Simulation summary

Pt$_{3}$B (P6$_{3}$22); GGA-PBEsol; atomic volume: 13.4 A^3/atom
Hf$_{2}$Mo$_{3}$Pt (R$\bar{3}$m); r2SCAN+SOC; atomic volume: 17.6 A^3/atom
V2Pd (C2/m); HSE; atomic volume: 13.6 A^3/atom
TaTi2N3 (P31m); HSE; atomic volume: 12.3 A^3/atom
BaAuSn$_{3}$ (I4mm); r²SCAN; atomic volume: 28.6 A^3/atom [measured: volume 27.75 Å³/atom (293 K, diffraction)]
Pb$_{3}$Zn$_{2}$S$_{2}$Se$_{3}$ (R3m); PET-OMat-S (machine-learned potential); atomic volume: 25.6 A^3/atom
Ru$_{3}$RhAl$_{4}$ (Cmmm); PET-OMat-S (machine-learned potential); atomic volume: 13.5 A^3/atom
Ruddlesden-Popper Ba2SnO4 (I4/mmm); GGA-PBEsol; atomic volume: 16.3 A^3/atom [measured: volume 16.17 Å³/atom (diffraction)]
Cu2Ga2SeSTe2 (C2); vdW-DF3-opt2; atomic volume: 23.8 A^3/atom
KInCl$_{3}$ (R3), -1% biaxial strain in the (0001) plane; GGA-PBEsol; atomic volume: 30.7 A^3/atom
TlAlPAs (P$\bar{4}$m2); GGA-PBEsol; atomic volume: 24.8 A^3/atom
ZrV$_{5}$Au$_{2}$ (P$\bar{4}$m2); GGA-PBEsol; atomic volume: 15.0 A^3/atom
Na2ScGaS4 (I-4); MS-PBEl; atomic volume: 25.9 A^3/atom
Mo$_{2}$WMn$_{6}$Pt$_{3}$ (C2/m); GGA-PBEsol; atomic volume: 12.9 A^3/atom
TiIrRhIn (I-4m2); LDA; atomic volume: 15.0 A^3/atom
BeZnSnPbAs4 (#82); HISS; atomic volume: 23.9 A^3/atom
RbScSe2 (R-3m); GGA-PBEsol; atomic volume: 26.6 A^3/atom
SrCu (R$\bar{3}$m); r²SCAN; atomic volume: 31.1 A^3/atom
Tl$_{2}$Ga$_{2}$AlN$_{5}$ (R3m); GGA-PBEsol; atomic volume: 13.4 A^3/atom
Sr2GeTe2F2 (P-4m2); GGA-PBEsol; atomic volume: 25.5 A^3/atom
VPd2Au (P4/mmm), -0.75% uniaxial strain along [100]; r²SCAN; atomic volume: 15.0 A^3/atom
CuAlTe$_{2}$ (P$\bar{4}$m2); PET-OMAD-S (machine-learned potential); atomic volume: 27.0 A^3/atom
Sr$_{3}$Ga$_{2}$S$_{6}$ (I4/mmm); SevenNet-0 (machine-learned potential); atomic volume: 24.2 A^3/atom
KLi$_{2}$SbS$_{4}$ (I$\bar{4}$2m); MACE-MPA-0 (machine-learned potential); atomic volume: 25.0 A^3/atom
EuAuGe (P$\bar{6}$m2); PET-OMat-S (machine-learned potential) (remark: doubtful: it relaxed to a cell whose proportions differ from the given one's by over 8%); atomic volume: 23.8 A^3/atom [measured: EuAuGe (Imm2): volume 22.27 Å³/atom (diffraction)]
Ta2O5 (C2/m), at 6 GPa; GGA-PBEsol; atomic volume: 13.0 A^3/atom [measured: Ta2O5 (Pmmm) at ambient pressure: volume 12.73 Å³/atom (diffraction)]
Ni$_{10}$SnSb (C2/m); GGA-PBEsol; atomic volume: 11.7 A^3/atom
zinc blende MnN; GGA-PBEsol; atomic volume: 9.3 A^3/atom
Sc$_{2}$Al$_{3}$ (P4/m); rSCAN; atomic volume: 18.7 A^3/atom
Mg2BeN2 (I4/mmm); revTPSS; atomic volume: 10.7 A^3/atom
chalcopyrite LiInTe$_{2}$; r²SCAN; atomic volume: 33.4 A^3/atom
ordered Hf$_{0.75}$Ti$_{0.25}$P (P3m1), at 2.5 GPa; GGA-PBEsol; atomic volume: 16.6 A^3/atom